First-principles data

We ran DFT-PBEsol on LaSc2RuO6 (space group R3) and found that its volume per atom is 12.4 A^3/atom.

We ran revTPSS on Mo3Al5 (space group P4/mmm) and found that its volume per atom is 15.0 A^3/atom.

When Zr2HfGeO8 (space group Cm) is calculated with SevenNet-0 (machine-learned potential), the volume per atom is 14.3 A^3/atom.

We ran SevenNet-0 (machine-learned potential) on CaPbTi2O6 (space group I-42m) and found that its volume per atom is 12.0 A^3/atom.

When cubic double perovskite Cs2AgInBr6 (at 1.5 GPa) is calculated with PET-MAD-S 1.6 (machine-learned potential), the volume per atom is 32.1 A^3/atom.

When cubic SrCl2 is calculated with MACE-MPA-0 (machine-learned potential), the volume per atom is 28.9 A^3/atom. Experiment gives it a volume of 28.30 Å³/atom (diffraction).

We ran Tersoff (force field) on GeSi2 (space group I-4m2) (-1% biaxial strain in the (001) plane) and found that its volume per atom is 20.6 A^3/atom.

We ran DFT-PBEsol on L12 TiCo3 (space group Pm-3m) and found that its volume per atom is 11.1 A^3/atom. When it is measured, the volume is 11.38 Å³/atom (diffraction).

We ran SevenNet-l3i5 (machine-learned potential) on Al3V3N8 (space group Pm) (+0.5% biaxial strain in the (100) plane) and found that its volume per atom is 12.1 A^3/atom.

We ran MACE-MPA-0 (machine-learned potential) on Sr2HfPbO6 (space group P4/mmm) and found that its volume per atom is 14.9 A^3/atom.

We ran WC on ordered SrZr0.5Ti0.5O3 (space group I4/m) and found that its volume per atom is 12.7 A^3/atom.

We ran GFN1-xTB (tight binding) on ordered InP0.875As0.125 (space group Fmm2) (+2% biaxial strain in the (001) plane) and found that its volume per atom is 27.2 A^3/atom.

We ran PET-MAD-S 1.6 (machine-learned potential) on Cd7S2Se5 (space group Immm) (Immm order with 29% unlike pairs) and found that its volume per atom is 22.1 A^3/atom.

We ran DFT (LDA) on Sn3SeTe2 (space group P-3m1) and found that its volume per atom is 29.3 A^3/atom.

When SrHfRu4Si4 (space group C2/m) is calculated with PET-MAD-S 1.6 (machine-learned potential), the volume per atom is 16.3 A^3/atom.

We ran DFT-PBE on BaCd2CSe (space group P3m1) (+1% biaxial strain in the (0001) plane) and found that its volume per atom is 24.7 A^3/atom.

When Ni3Pd (space group Cmmm) is calculated with EAM (force field), the volume per atom is 12.4 A^3/atom.

We ran DFT-r2SCAN on ScGd (space group Pm-3m) (remark: not the ground state) and found that its volume per atom is 28.7 A^3/atom.

We ran DFT-PBEsol on Zr3Si3N8 (space group R3) (-1.2% biaxial strain in the (0001) plane) and found that its volume per atom is 11.4 A^3/atom.

We ran DFT-PBEsol on HfTi2CN2 (space group P-3m1) and found that its volume per atom is 10.3 A^3/atom.

When PbHgSe2 (space group P-6m2) (at 0.5 GPa) is calculated with optB88-vdW, the volume per atom is 34.6 A^3/atom.

We ran DFT-PBEsol on Ti2AuCuSi4 (space group P-4m2) (at 10 GPa) and found that its volume per atom is 13.3 A^3/atom.

When Ca2F3Cl (space group R3m) (at 2 GPa) is calculated with DFT-PBE, the volume per atom is 16.8 A^3/atom.

We ran rev-vdW-DF2 on WS3 (space group P4/nmm) and found that its volume per atom is 28.9 A^3/atom.

We ran rigid-ion Morse (force field) on ordered ZrGe0.5Si0.5O4 (space group Pmmm) and found that its volume per atom is 10.8 A^3/atom.

When Au2HgIn (space group P-6m2) (at 0.5 GPa) is calculated with DFT-PBE, the volume per atom is 22.8 A^3/atom.

When SnNb2S6 (space group P-3m1) is calculated with PBE+D3(BJ), the volume per atom is 19.7 A^3/atom.

When LaZn2 (space group Imma) is calculated with SevenNet-l3i5 (machine-learned potential), the volume per atom is 22.8 A^3/atom. Experimentally, it has a volume of 23.00 Å³/atom (diffraction).

We ran DFT-r2SCAN on ordered Ge0.5Si0.5O2 (space group Cmmm) and found that its volume per atom is 8.5 A^3/atom.

When B11 ZrAg (space group P4/nmm) is calculated with EAM (force field) (remark: doubtful: it relaxed to a cell whose proportions differ from the given one's by over 8%), the volume per atom is 20.4 A^3/atom. In the lab, ZrAg (P4/nmm) shows a volume of 19.85 Å³/atom (diffraction).

When Mo4GaTe8 (space group F-43m) is calculated with PET-OMat-S (machine-learned potential), the volume per atom is 25.5 A^3/atom.

When RhCo3 (space group Cmmm) is calculated with PET-OMat-S (machine-learned potential), the volume per atom is 11.9 A^3/atom.